Crystal & Space group & Method & Atomic volume [Å³ per atom] & experiment \\
\hline
KTe2 & Imm2 & r2SCAN+rVV10 & 37.9 & - \\
Mo2GaC MAX phase & P63/mmc & DFT-PBEsol & 13.0 & - \\
Be4SiO3N2 & I-4m2 & hybrid DFT (HSE06) & 7.4 & - \\
Ta$_{2}$WSb & No. 131 & r2SCAN+rVV10 & 17.5 & - \\
Li3CaSbO5 & P-1 & DFT (r2SCAN) & 10.7 & - \\
ScTi$_{2}$Ge$_{2}$N$_{6}$ & No. 166 & DFT-PBEsol & 10.9 & - \\
K$_{2}$TeS$_{2}$ & No. 36 & r2SCAN+rVV10 & 28.7 & - \\
SrCdSeS & No. 160 & HSE06+D3 & 23.9 & - \\
ZrTi$_{2}$O$_{3}$ & No. 189 & r2SCAN+U & 11.2 & - \\
γ-Bi$_{2}$MoO$_{6}$ & - & DFT-PBEsol & 13.7 & volume 13.62 Å³/atom (diffraction) \\
ZnAl2SnAs4 & I-42m & DFT (r2SCAN) & 24.0 & - \\
MoReB$_{4}$ & No. 187 & DFT (r2SCAN) & 9.3 & - \\
La$_{2}$Cu$_{2}$O$_{5}$ & No. 15 & r2SCAN+U & 13.0 & La2Cu2O5 (Pbam): volume 12.53 Å³/atom (diffraction) \\
La$_{6}$YCd & No. 155 & DFT (r2SCAN) & 34.5 & - \\
Be3Al9C3N7 & R3m & r2SCAN+rVV10 & 9.8 & - \\
Ba$_{5}$Ca$_{2}$Rh$_{3}$ & No. 36 & DFT (r2SCAN) & 34.7 & - \\
ZnAs$_{6}$ & No. 8 & hybrid DFT (HSE06) & 27.4 & - \\
Hf4Ni4Ga2SbAs & C2 & DFT (r2SCAN) & 17.1 & - \\
MgZnSc$_{3}$SbS$_{8}$ & No. 11 & hybrid DFT (HSE06) & 21.9 & - \\
VMoO$_{5}$F & No. 4 & DFT (r2SCAN) & 12.8 & - \\
Al3BS6 & P21/c & DFT (r2SCAN) & 23.1 & - \\
CdMn$_{7}$In$_{16}$O$_{32}$ & No. 5 & r2SCAN+U & 13.2 & - \\
YN & P63/mmc & hybrid DFT (HSE06) & 17.0 & YN (Fm-3m): volume 14.50 Å³/atom (diffraction) \\
ordered W$_{0.5}$Mo$_{0.5}$O$_{3}$ & No. 2 & r2SCAN+U & 13.3 & - \\
ErCl$_{3}$ (erbium chloride) & No. 12 & r2SCAN+rVV10 & 30.1 & - \\
Ti2V2W3Zn & P4/mmm & DFT (LDA) & 14.4 & - \\
BaZn$_{2}$O$_{3}$ & No. 71 & DFT (r2SCAN) & 13.3 & - \\
rutile-type rhodium dioxide & - & DFT-PBEsol & 10.2 & - \\
Ta$_{4}$WSb$_{3}$As & No. 8 & r2SCAN+rVV10 & 19.8 & - \\
ZnO (zinc oxide) & No. 136 & DFT (r2SCAN) & 12.3 & ZnO (P63mc): volume 11.90 Å³/atom (293 K, diffraction) \\
CsSnBi & P-4m2 & DFT (r2SCAN) & 43.9 & - \\
Li$_{2}$SnSe$_{2}$Cl$_{2}$ & No. 166 & DFT (r2SCAN) & 24.2 & - \\